Compound	Symmetry	Case	lab value	Functional	Remark	Result
FeNiP2Br2	Pm, no. 6	-	-	PET-OMat-S (machine-learned potential)	-	average volume per atom 18.1 Å³ per atom
InGaS3	R-3, no. 148	-	InGaS3 (P61): band gap = 2.73 eV (imaging spectroscopic ellipsometry)	PBE0@PBE	-	calculated E_gap 1.70 eV
Pb2TiSnO6	Pmm2, no. 25	-	-	r²SCAN	doubtful: it includes the strain energy of another functional's geometry	formation enthalpy -2.09 eV per atom
NiWO4	Cmmm, no. 65	spins antiparallel between neighbouring (010) planes	-	rev-vdW-DF2	-	magnetic moment per atom 0.00 Bohr magnetons per atom
δ-WN	P-6m2, no. 187	uniaxial [11-20] strain of +1.5%, laterally clamped	-	MACE-MPA-0 (machine-learned potential)	without LO-TO splitting	ω_max(Γ) 554 cm-1
Co2Pt3Si10	I4/mmm, no. 139	+2.4% equibiaxial strain in (001)	-	GGA-PBEsol	-	average volume per atom 14.7 Å³ per atom
Pb2ZrHfO6	P4mm, no. 99	-	-	GGA-PBE	-	average volume per atom 14.7 Å³ per atom
HfSSe	-	ultrathin sheet	-	GGA-PBEsol	-	in-plane ⟨Y2D⟩ 75.69 N/m
ordered Ta3Ge0.5Si0.5	Pm-3, no. 200	-2% equibiaxial strain in (001)	-	r²SCAN	-	density of states within about 0.2 eV of the Fermi energy 0.890 states/eV per atom; energy difference ΔE with respect to the unstrained lattice 16.02 meV atom⁻¹; average of the two in-plane principal stresses (tension taken as positive) -8.372 GPa
PdNi6In5	Imm2, no. 44	-1% equibiaxial strain in (001)	-	PW91	-	calculated E_gap 0.00 eV
In2Ga2NAs3	Pm, no. 6	under biaxial strain of +1% in the (100) plane, other dimensions fixed	-	GGA-PBE	-	calculated E_gap 0.00 eV
V	Im-3m	-	-	PBE+SOC	-	density of states within about 0.2 eV of the Fermi energy 1.738 states/eV per atom; average vF 4.053 10⁵ m/s
argutite (GeO2)	-	uniaxial [001] strain of +2%, laterally clamped	-	PET-OMat-S+D3(BJ) (machine-learned potential)	-	energy difference ΔE with respect to the unstrained lattice 5.757 meV atom⁻¹; uniaxial stress (+ tensile, − compressive) 9.349 GPa
CrMn2Se3	C2/m	-	-	WC	-	density of states within about 0.4 eV of the Fermi energy 0.483 states/eV per atom; spin polarisation near the Fermi level -49.34 %; maximum spin magnetic moment on a single atom 3.707 μ_B
ScInAlN3	C2/m, no. 12	-2.4% equibiaxial strain in (100)	-	DFT-LDA	-	average of the two in-plane principal stresses (tension taken as positive) -10.63 GPa
spinel ZnGa2O4	Fd-3m, no. 227	-	-	DFT-LDA	-	average volume per atom 10.2 Å³ per atom
CrFe2	Fmmm, no. 69	+1% equibiaxial strain in (001)	-	MEAM (force field)	-	average volume per atom 11.9 Å³ per atom
SnSi5	I-4m2, no. 119	-1.2% uniaxial deformation along [100]	-	HSE06@PBE	-	calculated E_gap 0.76 eV
AgI	Fm-3m, no. 225	-	AgI (P6mm): volume = 34.45 Å³/atom (diffraction)	PET-OMAD-S+D3(BJ) (machine-learned potential)	-	average volume per atom 25.5 Å³ per atom
Ag2TaNbO6	R-3, no. 148	-	-	WC	-	average volume per atom 12.0 Å³ per atom
AgAlTe2	R-3m, no. 166	-	AgAlTe2 (I-42d): volume = 29.31 Å³/atom (diffraction)	PET-OMAD-S (machine-learned potential)	-	average volume per atom 23.8 Å³ per atom
Na4Li2NiO4	P2_1/m, no. 11	-	-	PBE+U	-	average volume per atom 12.1 Å³ per atom
TiVO4	Cmmm	-	-	WC	-	density of states within about 0.2 eV of the Fermi energy 0.483 states/eV per atom; spin polarisation near the Fermi level 99.05 %; maximum spin magnetic moment on a single atom 0.840 μ_B
InAlPSb	Pmm2	-2% uniaxial strain along [001]	-	GGA-PBE	-	calculated minimum direct band gap 0.384 eV
SrSn2O3	P2_1/m, no. 11	-	-	PBE+D3(BJ)	-	calculated minimum direct band gap 1.846 eV
δ3-MoN	-	-2% uniaxial deformation along [0001]	unstrained MoN (hexagonal): density = 9.18 g/cm³ (theoretical density); unstrained MoN (hexagonal, P63mc): a = 5.725, c = 5.608 Å (superstructure cell with doubled axes)	GGA-PBE	-	a 5.784 Å; c 5.559 Å; mass per unit volume 9.069 g/cm³; mean nearest-neighbour distance 2.142 Å; minimum distance from Mo to its nearest neighbors 2.130 Å; d_max from Mo to its first coordination shell 2.211 Å
cubic PbHfO3	-	-	-	GGA-PBE	-	Hill shear modulus 87.45 GPa; E_VRH 223.3 GPa; elastic stiffness constant C11 321.5 GPa; elastic stiffness constant C12 89.05 GPa; elastic stiffness constant C44 72.19 GPa
CdGeBr6	-	ultrathin sheet	-	HSE06@PBE	-	ionisation energy 7.78 eV
PbGe3S2Se2	Imm2, no. 44	-	-	HSE06@PBE	-	calculated minimum direct band gap 0.599 eV
ordered W0.5Mo0.5O2	P-6m2, no. 187	-	-	r²SCAN	-	hole eff. mass (directional harmonic avg.) 0.493 m₀
Ag2P2Te3S3	Cm, no. 8	-	-	PET-OMat-S+D3(BJ) (machine-learned potential)	-	average volume per atom 23.8 Å³ per atom
In2AlGaSb2As2	Fmm2, no. 42	-	-	MACE-MPA-0 (machine-learned potential)	without LO-TO splitting	ω_max(Γ) 295 cm-1